Computed values

[rev-vdW-DF2] ordered WSe0.5Te1.5 (P-3m1): formation energy from the elements = -0.15 eV per atom
[PBEsol] vacancy-ordered double perovskite cesium hexachlorostannate: cell volume per atom = 31.1 Å³ per atom; vs experimental value: volume 30.77 Å³/atom (diffraction)
[PBEsol] MgTaNbO6 (P42nm): average electron effective mass = 1.68 mₑ
[r2SCAN] Zr3WMo2N6 (P3m1), at 20 GPa: a = 2.926 Å, c-axis lattice parameter = 17.05 Å, mass density = 9.637 g/cm^3, average nearest-neighbour interatomic distance = 2.190 Å, shortest Mo–X distance (X in the first shell) = 2.155 Å, longest Mo bond length in the first coordination shell = 2.193 Å